Calculated properties

When B$_{2}$PSb in #26 is calculated with PBEsol+D3(BJ) (remark: doubtful: it includes the strain energy of another functional's geometry), the formation energy from the elements is 0.0 eV/atom.
When CoPt$_{4}$Rh in #67 (superlattice with a 2 + 2 repeat) is calculated with PBEsol, the net magnetic moment μ is 0.6 μB/atom.
In experiments on CeO2 (Fm-3m), the bulk modulus is 220 GPa (powder, high-pressure synchrotron X-ray diffraction). When ceria (CeO$_{2}$) in #225 is calculated with rev-vdW-DF2, the bulk modulus B$_{0}$ is 172 GPa.
When V5Ru in Cmmm is calculated with optB86b-vdW, the mean density of states in a window of roughly ±0.4 eV centred on E$_{F}$ is 1.043 states/eV per atom.
We ran HSE06 on AlGaNiPt$_{2}$Ti in #25 (superlattice with a 1 + 1 repeat) (remark: doubtful: it includes the strain energy of another functional's geometry) and found that its formation energy from the elements is -0.8 eV/atom.
When CoCuPt in #12 is calculated with PBEsol, the average distance from Co to its 12 nearest neighbors is 2.574 angstrom.
We ran PBEsol on MgHf2 in R-3m and found that its formation energy from the elements is 0.0 eV/atom.
We ran r2SCAN on PbPt$_{5}$ in #65 and found that its V/N is 17 Å3/atom.
We ran PET-OMat-S (machine-learned potential) on Al$_{3}$NiRu in #65 (superlattice with a 1 + 1 repeat) and found that its formation energy from the elements is -0.6 eV/atom.
When ordered YSi$_{1.5}$Ge$_{1.5}$ in #38 (superlattice with a 1 + 1 repeat) is calculated with HISS, the calculated E$_{gap}$ is 0.0 eV.
When Pt$_{2}$SiSnSr in #129 is calculated with PET-MAD-S 1.6 (machine-learned potential), the formation energy from the elements is -0.9 eV/atom.
We ran LDA on Ca$_{2}$CuGe$_{3}$Zn$_{4}$ in #115 and found that its mean density of states in a window of roughly ±0.4 eV centred on E$_{F}$ is 0.253 states/eV per atom.
When WGe$_{2}$ (tungsten digermanide) in #139 is calculated with r2SCAN-L, the mean density of states in a window of roughly ±0.4 eV centred on E$_{F}$ is 0.263 states/eV per atom.
We ran PBEsol on SrNiCuGe in P63mc and found that its formation energy from the elements is -0.4 eV/atom.
We ran PBEsol on LaRuIrAsSi in P4mm (1 + 1 superlattice) and found that its V/N is 18 Å3/atom.
When AlCoFe$_{2}$Sc$_{2}$ in #12 is calculated with PBEsol+DMFT, the max. long-lived d moment (PM state) is 1.150 Bohr magnetons, the largest instantaneous d-electron local moment is 2.037 Bohr magnetons and the mass enhancement factor is 2.401.